Computed values

* monoclinic Li₂Ga₂S₃Te (C2, no. 5): DFT-PBEsol transverse speed of sound in a polycrystal 2.305 km/s, elastic Debye temperature 274.5 K
* tetragonal WCo₄ (I4/m, no. 87): DFT-r2SCAN transverse speed of sound in a polycrystal 2.949 km/s, elastic Debye temperature 434.4 K
* tetragonal ordered AlAs₀.₂₅Sb₀.₇₅ (I-42m, no. 121): vdW-DF-C09 transverse speed of sound in a polycrystal 2.753 km/s, elastic Debye temperature 300.7 K
* rhombohedral Hf₂MoMn₃ (R-3m, no. 166): DFT-PBEsol transverse speed of sound in a polycrystal 2.431 km/s, elastic Debye temperature 332.2 K
* orthorhombic BeZn₂SSe₂ (Imm2, no. 44): DFT-PBEsol transverse speed of sound in a polycrystal 2.772 km/s, elastic Debye temperature 342.4 K
* tetragonal Zr₂MnIn (P4/mmm, no. 123): DFT-PBEsol transverse speed of sound in a polycrystal 2.182 km/s, elastic Debye temperature 275.9 K
* orthorhombic ZrPd₆Ga (Amm2, no. 38): PET-OMat-S (machine-learned potential) transverse speed of sound in a polycrystal 2.284 km/s, elastic Debye temperature 304.6 K
* orthorhombic AgSbTe₂ (Amm2, no. 38): SOGGA transverse speed of sound in a polycrystal 1.641 km/s, elastic Debye temperature 185.5 K [experiment: AgSbTe2 (alloy, Fm-3m): transverse speed of sound 1.629 km/s (97% dense, ultrasonic pulse-echo)]
* rhombohedral Co₃Al₃Si (R-3m, no. 166): DFT-HSE06 transverse speed of sound in a polycrystal 4.235 km/s, elastic Debye temperature 606.4 K
* monoclinic Pd₆PbSb (Cm, no. 8): MACE-MPA-0 (machine-learned potential) transverse speed of sound in a polycrystal 1.862 km/s, elastic Debye temperature 241.8 K
* orthorhombic AsInO₃ (Pnma, no. 62): DFT-PBEsol transverse speed of sound in a polycrystal 2.966 km/s, elastic Debye temperature 425.3 K
* VPd3 (P63/mmc): DFT (LDA) transverse speed of sound in a polycrystal 2.616 km/s, elastic Debye temperature 366.1 K [experiment: VPd3 (I4/mmm): transverse speed of sound 2.664 km/s (polycrystal, ultrasonic)]